| Formula | Space group | System | Method | Remark | Result | experiment |
|---|---|---|---|---|---|---|
| MgZn2O3 | Immm | - | GGA-PBEsol | - | volume 10.5 Å³ per atom | - |
| Ag3PS4 | Pmn21 | +1.5% biaxial strain in the (001) plane | r²SCAN | without LO-TO splitting | top optical phonon 528 cm⁻¹ | - |
| Lu$_{3}$Ba | P4/mmm, #123 | - | PET-MAD-S 1.6 (machine-learned potential) | - | shear modulus (Hill average) 13.99 GPa; Young's modulus (Hill average) 36.34 GPa; elastic constant C11 55.65 GPa; elastic constant C12 3.58 GPa; elastic constant C13 28.56 GPa; elastic constant C33 43.36 GPa | - |
| Pt$_{2}$Sn$_{2}$S$_{4}$TeSe$_{3}$ | Cm, #8 | - | r2SCAN+D3(BJ) | - | mean distance from Te to its 3 nearest neighbours 2.712 Å; mean distance from Se to its 3 nearest neighbours 2.575 Å | - |
| PtNbGe | P6$_{3}$mc, #186 | - | HSE | - | calculated band gap 0.00 eV | PtNbGe (Pnma): band gap = 0 eV (metallic, no gap) |
| AlSb | F-43m, #216 | -0.75% biaxial strain in the (110) plane | GGA-PBEsol | - | energy relative to the unstrained cell 1.167 meV/atom; mean in-plane stress, positive in tension -0.818 GPa | - |
| Cu$_{3}$Ti | P6$_{3}$/mmc, #194 | - | GGA-PBEsol | without LO-TO splitting | top optical phonon 263 cm⁻¹ | - |
| GaAl$_{3}$PBi$_{3}$ | Cm, #8 | - | LDA | - | energy of formation -0.02 eV per atom | - |